Simulation summary

Crystal	Symmetry	Case	Theory	Remark	Result	measured
Pb3SnSeTe3	#123	+0.5% uniaxial strain along [110]	GGA-PBEsol	-	average volume per atom 31.5 Å³/atom	-
B1 silicon carbide	-	+2% biaxial strain in the (001) plane	GGA-PBE	-	D(E) averaged from about 0.2 eV below to about 0.2 eV above EF 0.152 states/eV per atom; average electron speed at the Fermi level 5.050 10⁵ m/s; E_strain 8.003 meV atom⁻¹; average in-plane stress (σxx + σyy)/2 (tensile > 0) 7.658 GPa	-
ordered CsI0.5Br0.5	#123	-	GGA-PBE	-	electron effective mass 0.31 m0	-
Sb2Pb2O7	Fd-3m	+2% uniaxial strain along [110]	GGA-PBE	-	mass density 7.912 g cm⁻³; mean distance to the closest neighbouring atom 2.133 Å; smallest first-neighbour distance of lead 2.286 Å; longest Pb–X distance (X = first-shell neighbor) 2.434 Å; mean transverse strain ε_trans -0.494 %	-
PbRuO3	#221	-	GGA-PBEsol	-	average volume per atom 12.1 Å³/atom	-
germanium tetrabromide (GeBr4)	#215	-	HSE06@PBE	-	computed Eg 3.49 eV	-
CoCuInSb	#31	-	r²SCAN	-	D(E) averaged from about 0.2 eV below to about 0.2 eV above EF 0.573 states/eV per atom	-
Cr3SiO8	#47	+0.8% uniaxial strain along [001]	PET-OMat-S (machine-learned potential)	-	average volume per atom 9.6 Å³/atom	-
Au3AgCuIn	P-6m2	at 2.5 GPa	SevenNet-0 (machine-learned potential)	-	average volume per atom 17.5 Å³/atom	-
SnSi3C2Ge2	#35	-	r²SCAN	-	longest Si–X distance (X = first-shell neighbor) 1.923 Å	-
Ge5Sn	#10	+2.4% biaxial strain in the (001) plane	GGA-PBEsol	-	a-axis length 7.323 Å; unit cell dimension b 4.222 Å; c-axis length 9.977 Å; mass density 5.188 g cm⁻³; mean distance to the closest neighbouring atom 2.517 Å; smallest first-neighbour distance of germanium 2.466 Å	-
GeSiN2O	#1	P1 order with 62% unlike pairs	HSE	doubtful: it includes the strain energy of another functional's geometry	relative energy E_rel (reference: Cm ordering) -5.251 meV atom⁻¹	-
FePdPt2	#47	-	GGA-PBEsol	-	a-axis length 3.823 Å; unit cell dimension b 3.836 Å; c-axis length 3.865 Å; mass density 16.18 g cm⁻³; mean distance to the closest neighbouring atom 2.708 Å; smallest first-neighbour distance of platinum 2.708 Å	-
Al3NPAs	#156	-	MACE-MPA-0 (machine-learned potential)	-	bulk elastic modulus 96 GPa	-
AlBCO	-	two-dimensional structure	PW91	doubtful	ionization energy 4.51 eV	-
WC-type NbN	P-6m2	-	GGA-PBE	-	average volume per atom 10.9 Å³/atom	volume = 10.44 Å³/atom (diffraction)
FeCoC2O6	#148	-	DFT-LDA	-	a-axis length 4.599 Å; c-axis length 14.35 Å; mass density 4.451 g cm⁻³; mean distance to the closest neighbouring atom 1.442 Å	-
NbTi3Si2Ge2	#6	+3% biaxial strain in the (001) plane	DFT-LDA	-	density of states at the Fermi energy 0.668 states/eV per atom	-
Hf2ZrO6	#71	at 3 GPa	r²SCAN	-	a-axis length 3.560 Å; unit cell dimension b 5.035 Å; c-axis length 10.68 Å; mass density 9.441 g cm⁻³; mean distance to the closest neighbouring atom 2.173 Å; smallest first-neighbour distance of oxygen 2.170 Å	-
Mg2Cd2SSeTe2	Pmm2	-	GGA-PBEsol	-	computed lowest direct bandgap 1.041 eV	-
Ta2NiSe5	-	sheet, on the lattice of Ta2NiS5	r²SCAN	doubtful	workfunction 4.94 eV	-
thallium (Tl)	#194	+1% biaxial strain in the (0001) plane, other dimensions held	r²SCAN	-	D(E) averaged from about 0.2 eV below to about 0.2 eV above EF 0.419 states/eV per atom; average electron speed at the Fermi level 11.06 10⁵ m/s; E_strain 1.061 meV atom⁻¹; average in-plane stress (σxx + σyy)/2 (tensile > 0) 0.642 GPa	-
Mo4SSe6Te	#6	-	GFN1-xTB (tight binding)	doubtful: it relaxed to a cell whose proportions differ from the given one's by over 8%	harmonic mean of the directional hole effective masses 1.103 m0; modulus of rigidity (Hill average) 24.40 GPa; Hill-averaged Young's modulus 62.88 GPa; Hill-averaged Poisson ratio 0.288	-
Y6ScInN8	R-3m	-	GGA-PBEsol	-	a-axis length 3.395 Å; c-axis length 65.74 Å; mass density 6.113 g cm⁻³; mean distance to the closest neighbouring atom 2.382 Å; smallest first-neighbour distance of yttrium 2.371 Å; longest Y–X distance (X = first-shell neighbor) 2.418 Å	-
TiRuAgAl	#216	-	GGA-PBE	-	E_form -0.32 eV/atom	-
ruthenium (Ru)	-	-0.8% biaxial strain in the (10-10) plane	EAM (force field)	-	E_strain 4.026 meV atom⁻¹; average in-plane stress (σxx + σyy)/2 (tensile > 0) -6.264 GPa	-
rosiaite-type lead metaantimonate	-	at 4.5 GPa	GGA-PBE	-	softest optical mode frequency at q = 0 (negative if unstable) 86.10 1/cm; average high-frequency dielectric constant 4.506; n∞ (orientational average) 2.123; double refraction (ne − no) -0.054	PbSb2O6 (P-31m) at ambient pressure: refractive index = 1.92 (at 589 nm, along c, immersion in Cargille liquids)
RuNi2AgAl4	P4/mmm	-	PET-OMat-S (machine-learned potential)	-	average volume per atom 13.5 Å³/atom	-
ordered AlP0.5As0.5	#160	-	SCAN	doubtful: it includes the strain energy of another functional's geometry	E_form -0.67 eV/atom	-
β-silicon nitride	-	-	PBE+D3	-	computed lowest direct bandgap 4.451 eV	Si3N4 (Fd-3m): band gap = 5.05 eV
InSnTe2	#123	+1% biaxial strain in the (001) plane	GGA-PBEsol	-	D(E) averaged from about 0.2 eV below to about 0.2 eV above EF 0.420 states/eV per atom; average electron speed at the Fermi level 6.079 10⁵ m/s; E_strain 1.595 meV atom⁻¹; average in-plane stress (σxx + σyy)/2 (tensile > 0) 1.057 GPa	-
W2SeTe3	Imm2	Imm2 order with 36% unlike pairs	DFT-LDA	-	E_form -0.11 eV/atom	-